First-principles data

| formula | symmetry | case | method | remark | result | experiment |
|---|---|---|---|---|---|---|
| SnC5Si2 | P3m1 | - | PET-OMat-S (machine-learned potential) | - | G_Hill 85.79 GPa; VRH-averaged elastic modulus E 219.4 GPa; second-order elastic constant C11 245.2 GPa; second-order elastic constant C12 98.80 GPa; second-order elastic constant C13 98.61 GPa; second-order elastic constant C33 453.3 GPa | - |
| Ag2TiWO6 | R3 | - | PET-OMAD-S (machine-learned potential) | - | lowest q = 0 optical phonon frequency ν_opt (minus sign if imaginary) 72.07 cm⁻¹ | - |
| Ta6AuAg | Pm-3 | - | SevenNet-l3i5 (machine-learned potential) | - | enthalpy of formation 0.12 eV atom⁻¹ | - |
| LaTiSi2 | Pmn21 | +1% (001) biaxial strain | PBE | - | a-axis lattice constant 3.809 Å; cell length b 7.838 Å; c lattice constant 5.390 Å; ρ 5.014 g/cm3; mean nearest-neighbour (NN) spacing 2.647 Å; shortest center-to-vertex distance in the La coordination polyhedron 2.980 Å | - |
| IrNi3Si4 | Pm | +2% equibiaxial strain in (100), other strain components zero | PBE | - | mean nearest-neighbour (NN) spacing 2.348 Å; shortest center-to-vertex distance in the Ir coordination polyhedron 2.381 Å; longest Ir–neighbour distance in the first coordination sphere 2.894 Å | - |
| BaPbO2 | R-3m | - | MACE-MPA-0 (machine-learned potential) | - | atomic volume 24.6 A^3/atom | - |
| trigonal GST147 | - | - | PBE | doubtful: the gap is so narrow that the bands may be crossed or inverted | calculated energy gap 0.11 eV | GeSb4Te7 (amorphous): optical gap 0.5 eV (film, optical transmission) |
| ordered In0.5Al0.5Sb | P3m1 | +3.6% [11-20]/[0001] shear strain | PBEsol | without LO-TO splitting | highest phonon wavenumber at q = 0 (without LO–TO splitting) 304 cm⁻¹ | - |
| lanthanum dititanate | Cmc21 | +2% (001) biaxial strain | r2SCAN | doubtful | harmonic mean of the directional hole effective masses 3.623 m0 | - |
| rhombohedral quadruple perovskite Mn7HgO12 | - | - | r2SCAN | - | net magnetic moment μ 1.35 μB/atom | - |
| CaBi2SnO6 | R-3 | +1.5% biaxial strain in the (0001) plane | HSE06 | - | calculated energy gap 4.14 eV | - |
| ordered Mg0.25Zn0.75O | I-42m | +3% (100) biaxial strain | PET-OMat-S+D3(BJ) (machine-learned potential) | - | strain energy 6.765 meV atom⁻¹; half-trace of the in-plane stress tensor (compression negative) 2.890 GPa | - |
| vacancy-ordered double perovskite Cs2SnCl6 | Fm-3m | - | SCAN | - | atomic volume 31.0 A^3/atom | volume 30.78 Å³/atom (diffraction) |
| BiSb3Se6 | - | sheet | LDA | - | enthalpy of formation -0.23 eV atom⁻¹ | - |
| TaWMo2Se8 | Pmm2 | -1.2% (010) biaxial strain | PBE+D3(BJ) | - | a-axis lattice constant 3.278 Å; cell length b 12.69 Å; c lattice constant 5.684 Å; ρ 8.348 g/cm3; mean nearest-neighbour (NN) spacing 2.535 Å; shortest center-to-vertex distance in the W coordination polyhedron 2.530 Å | - |
| As4Se3S3 | - | sheet | GLLB-SC | - | me* 0.99 m0 | - |
| ordered HgSe0.4Te0.6 | I-4m2 | - | PET-OMAD-S (machine-learned potential) | - | atomic volume 32.3 A^3/atom | - |
| LaScAl2O6 | P-3m1 | - | revPBE | - | harmonic mean of the directional hole effective masses 1.701 m0 | - |
| MgCd3O4 | P3m1 | - | AM05 | - | atomic volume 15.3 A^3/atom | - |
| Li2PtSb | F-43m | - | PBE | - | atomic volume 16.1 A^3/atom | - |
| trizinc diarsenide | Pn-3m | - | PBE+D3(BJ) | - | atomic volume 20.3 A^3/atom | volume 19.61 Å³/atom (diffraction) |
| ordered Si0.5Ge0.5 | P63mc | in the unit cell of SiSn | MACE-MPA-0 (machine-learned potential) | - | second-order elastic constant C44 26.87 GPa; VRH Poisson's ratio 0.100; longitudinal wave speed cL in a polycrystal 4.564 km/s; shear sound speed (polycrystalline) 3.042 km/s; Debye characteristic temperature from elastic data 328.6 K | - |
| RePdAgIn | F-43m | - | MACE-MPA-0 (machine-learned potential) | - | atomic volume 17.1 A^3/atom | - |
| MnTi2SnO6 | R3 | +1.5% (0001) biaxial strain | PBEsol | - | out-of-plane strain normal to (0001) -1.714 % | - |
| ordered W0.5Mo0.5S0.5Te1.5 | P3m1 | - | LDA | doubtful: the gap is so narrow that the bands may be crossed or inverted | calculated energy gap 0.10 eV | - |
| Sb2WO6 | Aea2 | - | PBEsol | doubtful | me* 1.28 m0 | - |
| K5AgS3 | P-62m | +3% equibiaxial strain in (0001), other strain components zero | HSE06@PBE | - | calculated energy gap 2.02 eV | - |
| Ba2BiTaSe6 | Fm-3m | - | HSE06@PBE | - | calculated smallest direct gap 1.562 eV | - |
| Tl3AsSe2S | Cm | uniaxially strained by +0.8% along [001] | LDA | doubtful: the gap is so narrow that the bands may be inverted | harmonic mean of the directional hole effective masses 0.252 m0 | - |
| TiAlN2 | R3m | - | PBE | without LO-TO splitting | highest phonon wavenumber at q = 0 (without LO–TO splitting) 649 cm⁻¹ | - |
| ScZnInO4 | R3m | - | PBEsol | - | atomic volume 12.6 A^3/atom | - |
| Ba2LaNbO6 | C2/m | - | RPBE | - | me* 0.78 m0 | - |